DFT results

Q: What does DFT (LDA) give for a neutral hafnium vacancy defect in a sheet of hafnium(IV) selenide (36-atom cell)?
A: The work function is 6.31 eV.

Task: estimate the EAM (force field) result for the (100) surface of tetragonal CoNiAl₂ [I4/mmm] (4.1 Å film).
Answer: surface energy 2.51 J/m2

Task: estimate the DFT (r2SCAN) result for trigonal Ga₃N₂As [P3m1].
Answer: lattice constant a 3.435 Å and lattice constant c 8.672 Å

Task: estimate the HSEsol result for oxygen-site chlorine (next to 2 Ti) in orthorhombic lead zirconate titanate 50/50 [Pmm2] (1 in 24) (remark: doubtful: the moment doesn't fit the electron count, so bands are partly filled on this k-mesh).
Answer: computed widest gap near the Fermi level 3.125 eV, computed gap between filled and empty levels 0.000 eV, net spin moment of the cell 0.750 μB and largest spin moment on one atom 0.189 μB

Q: What does DFT (r2SCAN) give for the (100) surface of orthorhombic Si₂CGe [Pmn2₁] (5.1 Å film)?
A: The density of states within about 0.2 eV of the Fermi level is 0.415 states/eV per atom.

Q: What does optB88-vdW give for the (100) surface of tetragonal CoPdGe [P4/nmm] (3.6 Å film) (remark: doubtful: it includes the strain energy of another functional's geometry)?
A: The surface energy is 1.63 J/m2.

Task: estimate the DFT (r2SCAN) result for oxygen-site phosphorus in calcite-type chromium orthoborate (1 in 24).
Answer: lattice constant a 4.654 Å, lattice constant c 14.43 Å, mean distance from the doped site to its nearest neighbour 1.819 Å and change in volume per atom 3.872 %

Q: What does DFT-PBE give for tetragonal Sr₂NiTeO₆ [I4/m] (remark: not the ground state)?
A: The largest spin moment on one atom is 1.551 μB.

Q: What does r²SCAN+D3(BJ) give for selenium-site antimony (next to 3 Nb) in trigonal NbWS₂Se₂ [P3m1] (1 in 8)?
A: The substitution energy is 1.74 eV.

Q: What does DFT (LDA) give for the (11-20) surface of trigonal ordered In₀.₅Ga₀.₅P [P3m1] (8.0 Å film)?
A: The electron affinity is 4.03 eV.

Task: estimate the hybrid DFT (HSE06) result for oxygen-site nitrogen (site 2 of 2) in hexagonal dilithium peroxide [P-62m] (1 in 18).
Answer: computed widest gap near the Fermi level 1.477 eV, computed gap between filled and empty levels 1.402 eV, net spin moment of the cell 1 μB and largest spin moment on one atom 0.469 μB
In the lab, undoped LiO (P63/mmc) shows an optical gap of 3.0 eV (powder, 295 K, UV/Vis diffuse reflectance).

Q: What does DFT-PBE give for Ni3Sn-type Sc₃In (remark: doubtful)?
A: The density of states within about 0.4 eV of the Fermi level is 1.402 states/eV per atom.

Task: estimate the HSE06@PBE result for orthorhombic InGa₂As₃ [Imm2].
Answer: computed band gap 1.01 eV

Q: What does DFT-PBE give for the (010) surface of orthorhombic Pd₄Co₂Si₃ [Amm2] (10.3 Å film)?
A: The net moment is 0.15 μB/atom.

Q: What does DFT-PBEsol give for a neutral N vacancy (site 5 of 8) in GeSi5N8 [Pm] (28-atom cell, from the pure elements)?
A: The defect formation energy is 4.44 eV.

Task: estimate the PBE+D3(BJ) result for a sheet of trigonal InGaSeTe [P3m1] (3 layers).
Answer: cleavage energy 0.31 J/m2